{"formula": "CrMoC", "sg": "P3m1", "xc": "MS2", "density of states within about 0.2 eV of the Fermi level [states/eV per atom]": 0.631, "mean Fermi velocity [10⁵ m/s]": 4.337}
{"formula": "gamma-titanium monohydride", "sg": "#131", "case": "+2.4% biaxial strain in the (001) plane, other dimensions held", "xc": "TPSS", "calculated band gap [eV]": 0.0}
{"formula": "tetragonal bismuth orthoniobate", "sg": "#115", "xc": "DFT (PBE)", "hole mass (harmonic mean over directions) [m_e]": 0.682}
{"formula": "monoclinic SnGe2Si3N8", "sg": "#6", "xc": "SCAN", "mean electron mass [electron masses]": 0.36}
{"formula": "rhombohedral ordered ZnSe0.5Te0.5", "sg": "#160", "xc": "DFT (PBEsol)", "volume [Å³ per atom]": 25}
{"formula": "TaMn2 Laves phase", "xc": "DFT (PBEsol)", "volume [Å³ per atom]": 13, "observed": "volume = 13.26 Å³/atom (diffraction)"}
{"formula": "orthorhombic calcium strontium hafnium oxide CaSrHf2O6", "sg": "#25", "xc": "DFT (PBE)", "bulk modulus [GPa]": 135}
{"formula": "tetragonal ordered Zr0.75Hf0.25O2", "sg": "#115", "case": "+0.75% biaxial strain in the (001) plane", "xc": "DFT (PBE)", "volume [Å³ per atom]": 12}
{"formula": "trigonal zirconium disulphide", "sg": "#164", "case": "-1.5% biaxial strain in the (0001) plane", "xc": "DFT (PBEsol)", "hole mass (harmonic mean over directions) [m_e]": 0.565}
{"formula": "In2Ga2SSe3", "sg": "P3m1", "case": "+4.5% biaxial strain in the (0001) plane", "xc": "PBE+D3(BJ)", "remark": "without LO-TO splitting", "top optical phonon [cm⁻¹]": 260}
{"formula": "orthorhombic ordered Ta0.5Nb0.5Mn2", "sg": "#38", "xc": "DFT (PBE)", "lattice constant a [Å]": 7.934, "lattice constant b [Å]": 4.822, "lattice constant c [Å]": 8.323}
{"formula": "tetragonal ordered Cd0.8Hg0.2Se", "sg": "#82", "xc": "MACE-MPA-0 (machine-learned potential)", "volume [Å³ per atom]": 30}
{"formula": "A15 Mo3Ge", "xc": "DFT (PBE)", "volume [Å³ per atom]": 15}
{"formula": "HfSeO", "case": "2D form", "xc": "MACE-MPA-0 (machine-learned potential)", "mean in-plane Young's modulus of the sheet [N/m]": 89.17}
{"formula": "CaLa2Hf", "sg": "P-3m1", "xc": "PET-OMAD-S (machine-learned potential)", "elastic constant C11 [GPa]": -36.65, "elastic constant C12 [GPa]": 114.8, "elastic constant C13 [GPa]": 17.14, "elastic constant C33 [GPa]": 56.32, "elastic constant C44 [GPa]": -5.42}
{"formula": "TaNb2BiO10", "sg": "P-4", "xc": "LAK", "calculated smallest direct gap [eV]": 1.444}